Calculated properties

With B3LYP, we obtain for Ga2AlN3 (P3m1) (under biaxial strain of +2% in the (0001) plane, other dimensions fixed) a calculated smallest direct gap of 3.832 eV. Measurements on Ga2AlN3 (alloy, P63mc) find a band gap of 4.09 eV (film, photoluminescence peak).

Calculations on α-LiFeO2-type lithium indium oxide ((001) biaxial strain, ε = +1%) with PBE+D3 yield a mean electron mass of 0.29 electron masses.

With DFT-PBEsol, we obtain for BAsO4 (boron arsenate) (I-4) (at the lattice parameters of BPO4) a bulk modulus of 71 GPa. As measured, BAsO4 (I-4) has a bulk modulus of 49 GPa (powder, high-pressure X-ray diffraction).

With PET-MAD-S 1.6 (machine-learned potential), we obtain for NbMo3 (P4/mmm) a volume of 16.2 Å³ per atom.

With DFT (LDA), we obtain for Hg4Te3S (P-43m) a shear modulus (Hill average) of 13.40 GPa, a Young's modulus (Hill average) of 36.98 GPa, a highest zone-centre vibration of the computed cell of 230.4 cm⁻¹, an energy of mixing from HgTe and HgS in the F-43m structure of 22.52 meV/atom, a Poisson's ratio (Hill average) of 0.380 and a longitudinal speed of sound in a polycrystal of 2.910 km/s.

With DFT-r2SCAN, we obtain for TaWGe4 (P4/mmm) a volume of 15.5 Å³ per atom.

With DFT-r2SCAN, we obtain for NaCl-type lanthanum monosulfide a volume of 25.5 Å³ per atom. Experimentally, LaS (Fm-3m) has a volume of 24.24 Å³/atom (diffraction).

Calculations on tetragonal yttrium dicarbide (I4/mmm) with DFT-PBEsol yield a density of states within about 0.2 eV of the Fermi level of 0.254 states/eV per atom, a mean Fermi velocity of 9.397 10⁵ m/s, a Drude plasma energy (mean over directions) of 7.038 eV, a Drude plasma energy (in the basal plane) of 6.566 eV, a Drude plasma energy (along c) of 7.898 eV and a resistivity times mean free path, ρλ (mean over directions) of 10.29 10⁻¹⁶ Ω m².

With PBE+D3(BJ), we obtain for BaAlGa (P-6m2) an energy of formation of -0.35 eV per atom.

With DFT-PBEsol, we obtain for Ti2AlN (P63/mmc) (+1% biaxial strain in the (0001) plane) a density of states within about 0.2 eV of the Fermi level of 0.468 states/eV per atom, an energy relative to the unstrained cell of 2.635 meV/atom and a mean in-plane stress, positive in tension of 3.330 GPa.

With DFT-r2SCAN, we obtain for ZrHf3C4 (Pmmm) (on the lattice of ZrTa3C4) a density of states within about 0.2 eV of the Fermi level of 0.118 states/eV per atom.

Calculations on GaBPSb (P3m1) ((0001) biaxial strain, ε = +1%) with B3PW91 yield a calculated smallest direct gap of 1.867 eV.

With MACE-MPA-0 (machine-learned potential), we obtain for rock-salt LuS (Fm-3m) a longitudinal speed of sound in a polycrystal of 4.393 km/s, a transverse speed of sound in a polycrystal of 2.341 km/s and an elastic Debye temperature of 288.2 K.

With DFT-r2SCAN, we obtain for Al2PAs (P3m1) (+1.2% biaxial strain in the (11-20) plane) a volume of 22.1 Å³ per atom.

Calculations on Pb2SnS2Se (P-3m1) with DFT-PBEsol yield a bulk modulus of 58 GPa.

Calculations on hcp Sc (P63/mmc) (-3% uniaxial strain along [0001]) with DFT-r2SCAN yield a resistivity at 300 K of 46.9 μΩ cm. In experiments on unstrained Sc (P63/mmc), the resistivity is 61 μΩ cm (295 K).

With Stillinger-Weber (force field), we obtain for wurtzite cadmium sulphide (P63mc) ((0001) biaxial strain, ε = +0.5%) an energy relative to the unstrained cell of 0.535 meV/atom and a mean in-plane stress, positive in tension of 0.683 GPa.

Calculations on rock-salt titanium monocarbide (Fm-3m) (-1.5% axial strain along [111] at fixed cross-section) with DFT-PBE yield a resistivity times mean free path, ρλ (along c) of 20.84 10⁻¹⁶ Ω m², an energy relative to the unstrained cell of 3.546 meV/atom and a uniaxial stress, positive in tension of -7.166 GPa.

Calculations on zinc-blende AlP (F-43m) (+1.6% uniaxial strain along [001]) with DFT-PBEsol yield a hole mass (harmonic mean over directions) of 0.341 m_e, a shear modulus (Hill average) of 45.90 GPa, a Young's modulus (Hill average) of 116.7 GPa, an energy relative to the unstrained cell of 1.380 meV/atom and a uniaxial stress, positive in tension of 1.386 GPa.

Calculations on face-centered cubic palladium (at 2 gigapascals) with PBEsol+SOC yield a density of states within about 0.2 eV of the Fermi level of 2.035 states/eV per atom and a mean Fermi velocity of 2.957 10⁵ m/s.

Calculations on NaSbF6 (sodium hexafluoroantimonate(V)) (Fm-3m) with PET-OMat-S (machine-learned potential) yield a volume of 19.0 Å³ per atom. Experiment gives it a volume of 17.13 Å³/atom (diffraction).

Calculations on Pd2ZrSi2 (I4/mmm) with r2SCAN+rVV10 yield an energy of formation of -0.83 eV per atom.

With rSCAN, we obtain for antifluorite sodium selenide a volume of 26.1 Å³ per atom. When Na2Se (Fm-3m) is measured, the volume is 26.31 Å³/atom (diffraction).

With PBEsol on HSE06 bands + spin-orbit coupling, we obtain for rock-salt magnesium selenide (Fm-3m) an electron mobility at 300 K (mean over directions) of 145.7 cm²/(V s) and a hole mobility at 300 K (mean over directions) of 23.80 cm²/(V s).